Crystal & Symmetry & System & Method & Remark & Result & measured \\
\hline
NiPt & Amm2 & +1% uniaxial strain along [001], other dimensions held & WC & - & total magnetic moment per atom 0.55 Bohr magnetons per atom & unstrained Ni0.5Pt0.5 (alloy, Fm-3m): saturation moment per atom = 0.22 μB (average moment per atom) \\
C6H4N2O4 & P21/c & at 1.5 GPa & HISS & - & calculated E_gap 3.65 eV & - \\
tetragonal FeRu4In5 & P4/mmm & under an applied pressure of 2.5 GPa & r²SCAN & - & density of states within about 0.2 eV of the Fermi energy 0.831 states/eV per atom; spin polarisation near the Fermi level -13.97 %; largest local spin magnetic moment μ_spin 2.639 μ_B & - \\
tetragonal SnSb3 & I4/mmm & - & r²SCAN & - & average volume per atom 29.1 Å3/atom & - \\
cubic NbRuFeIn & F-43m & +3% equibiaxial strain in (001) & LAK & - & calculated E_gap 0.34 eV & - \\
rhombohedral MgY2HfO6 & R3 & - & MS0 & doubtful: it includes the strain energy of another functional's geometry & formation energy -3.60 eV/atom & - \\
Fe7Co2 & P-3m1 & +1.5% biaxial strain in the (0001) plane & optPBE-vdW & - & average volume per atom 11.8 Å3/atom & - \\
orthorhombic V11Co & Immm & +1.2% strain applied along the [001] axis & r²SCAN & - & average volume per atom 12.9 Å3/atom & - \\